DFT results

At the PBE level, 57R-silicon carbide (No. 160) shows a calculated lowest direct bandgap of 2.947 eV. Measurements on SiC (3C, F-43m) find a smallest direct gap of 5.8 eV (X5v-X1c critical point transition, assigned with band calculation, reflectivity).
At the r²SCAN level, WSnSe4 (No. 31) (under an applied pressure of 1 GPa) shows a N(E) within ~0.4 eV of EF of 0.373 states/eV per atom.
At the r2SCAN+D3(BJ) level, In8Se5S3 (No. 156) shows a crystallographic density Dx of 5.144 g/cm^3, a nearest-neighbor distance averaged over all atoms of 2.598 Å, a lattice constant a of 3.966 Å, a lattice constant c of 33.40 Å and a mean bond length between the In site and its 4 nearest neighbours of 2.645 Å.
According to PBEsol, Pt3PdSi4 (Pm) (+1.2% biaxial strain in the (100) plane) has a cell volume per atom of 15.0 Å^3/atom.
According to PBEsol, HfTi7Si8 (No. 69) has a cell volume per atom of 14.5 Å^3/atom.
According to rigid-ion Morse (force field), SrCaZr2O6 (No. 121) has a cell volume per atom of 13.7 Å^3/atom.
At the r2SCAN+rVV10 level, CdZnNbVO7 (No. 1) shows a hole effective mass mh* harmonically averaged over directions of 2.568 mₑ.
According to PBE, FeCoNi2 (No. 25) (-0.5% axial strain in the [001] direction) has a N(E) within ~0.2 eV of EF of 1.021 states/eV per atom, a mean carrier speed at the Fermi energy of 2.647 10⁵ m/s, a DOS spin polarization near EF of -70.20 %, a maximum local spin moment of 2.775 μ_B, an E_strain of 0.219 meV atom⁻¹ and an axial stress under uniaxial loading (tensile positive) of -1.163 GPa.
According to optB88-vdW, hcp Y (P63/mmc) has a N(E) within ~0.2 eV of EF of 1.975 states/eV per atom and a mean carrier speed at the Fermi energy of 2.614 10⁵ m/s.
According to r²SCAN, iron trigallide (No. 136) (+1.2% isotropic strain within the (001) plane) has a lattice strain Δd/d0 of the (001) planes of -1.256 %.
According to vdW-DF-C09, HfZr2NbO8 (P-4m2) (remark: doubtful: it includes the strain energy of another functional's geometry) has a ΔEf of -3.47 eV/atom.
At the PBEsol level, magnesium germanium nitride (No. 156) (+1.6% (0001) biaxial strain, out-of-plane dimension fixed) (remark: doubtful: the gap is so narrow that the bands may be crossed or inverted) shows a calculated lowest direct bandgap of 0.019 eV. In the lab, MgGeN2 (Pna21) shows a band gap of 4.28 eV (film, optical transmittance).
According to PBE, LiBaAs (No. 187) has a cell volume per atom of 27.6 Å^3/atom.
According to PBEsol, an isolated sheet of Sn2Pt2S4Te3Se has a lattice constant a of 7.480 Å, a length of lattice vector b of 12.89 Å, a nearest-neighbor distance averaged over all atoms of 2.516 Å, a distance between the outermost atomic planes of 3.596 Å, a shortest Te–neighbor distance in the first coordination shell of 2.657 Å and a longest Te–X distance (X = first-shell neighbor) of 2.877 Å.
According to PBEsol, AgAuTe (No. 63) has a ΔEf of 0.07 eV/atom.
According to HSE06, hexagonal diamond Si (P63/mmc) has a calculated energy gap of 1.01 eV. In experiments on it, the band gap is 1.2 eV (4-layer polytype, optical transmission).